Calculated properties

When Cs$_{2}$GeClBr$_{3}$ [Immm] is calculated with WC, the calculated VBM–CBM gap is 1.24 eV. We ran r2SCAN meta-GGA on Ca$_{3}$ScNSb$_{2}$ [Immm] ([010] axis strained uniaxially by +0.5%) (remark: doubtful: the gap is so narrow that the bands may be crossed or inverted) and found that its calculated VBM–CBM gap is 0.14 eV. We ran GGA-PBEsol on magnesium manganite [R3m] (remark: not the ground state) and found that its calculated VBM–CBM gap is 0.00 eV. We ran BEEF-vdW on MnPd$_{3}$Ag$_{4}$ [Immm] and found that its calculated VBM–CBM gap is 0.00 eV. We ran HSE06 hybrid DFT on MnNi$_{2}$In$_{3}$ [P4/mmm] and found that its calculated VBM–CBM gap is 0.00 eV. We ran GGA-PBEsol on WNi2Si3 [R3m] and found that its calculated VBM–CBM gap is 0.00 eV. We ran evGW0@r2SCAN on C$_{16}$H$_{4}$Cl$_{4}$N$_{4}$ [P$\bar{1}$] ((010) biaxial strain, ε$_{∥}$ = +1%, ε$_{⊥}$ = 0) and found that its calculated VBM–CBM gap is 3.36 eV. When WRu$_{3}$NiSi$_{5}$ [P4mm] is calculated with vdW-DF-cx, the calculated VBM–CBM gap is 0.00 eV. When ReS₆Se₂V₃ [Imm2, no. 44] is calculated with mBEEF, the calculated VBM–CBM gap is 0.22 eV. When MoCo$_{2}$Ti [P4/mmm] (P = 10 GPa) is calculated with DFT-LDA, the calculated VBM–CBM gap is 0.00 eV. We ran rSCAN on Cd$_{3}$Zn$_{2}$Te$_{4}$Se [Cm] (P = 6 GPa) and found that its calculated VBM–CBM gap is 1.41 eV. When B$_{6}$PBi$_{3}$Sb$_{2}$ [P3m1] ([1$\bar{1}$00] axis strained uniaxially by +1.6%) is calculated with HSE06 hybrid DFT, the calculated VBM–CBM gap is 0.44 eV. When Sn5CdTe6 [C2/m] (+1% uniaxial strain along [010]) is calculated with r2SCAN meta-GGA, the calculated VBM–CBM gap is 0.00 eV. When Heusler GdAg$_{2}$In is calculated with HISS, the calculated VBM–CBM gap is 0.00 eV. When HgAt$_{2}$ [I$\bar{4}$2d] is calculated with HSE06 hybrid DFT, the calculated VBM–CBM gap is 1.72 eV. When Ru$_{2}$SiGe [P$\bar{3}$m1] is calculated with WC, the calculated VBM–CBM gap is 0.00 eV. As measured, RuSi0.5Ge0.5 (alloy, P213) has a band gap of 0.2 eV (electrical transport). When ZrMoSiC$_{3}$ [P3m1] is calculated with SCAN, the calculated VBM–CBM gap is 0.00 eV. When InGa$_{2}$Sb$_{3}$As$_{6}$ [P3m1] (with the lattice vectors of InGa$_{2}$Al$_{3}$As$_{6}$) is calculated with r2SCAN meta-GGA, the calculated VBM–CBM gap is 0.00 eV. When EuAg$_{2}$Si$_{2}$ [I4/mmm] (ε$_{biax}$ = -1.6% in the (110) plane) is calculated with r2SCAN meta-GGA, the calculated VBM–CBM gap is 0.00 eV. When ZnCd$_{4}$S$_{4}$Se [P1] ([010] axis strained uniaxially by -1.5%) is calculated with DFT-LDA, the calculated VBM–CBM gap is 0.81 eV. When Zr2PtS6 [P-31m] is calculated with vdW-DF3-opt1, the calculated VBM–CBM gap is 1.11 eV. When rock-salt calcium oxide (ε$_{biax}$ = -2.4% in the (110) plane) is calculated with HSE06 hybrid DFT, the calculated VBM–CBM gap is 5.20 eV. Experiment gives unstrained CaO (rock-salt, Fm-3m) a band gap of 7.09 eV. When BaCrPO$_{6}$ [P312] is calculated with PBE0, the calculated VBM–CBM gap is 2.79 eV. We ran r2SCAN meta-GGA on W$_{2}$RuCo$_{3}$ [R$\bar{3}$m] and found that its calculated VBM–CBM gap is 0.00 eV.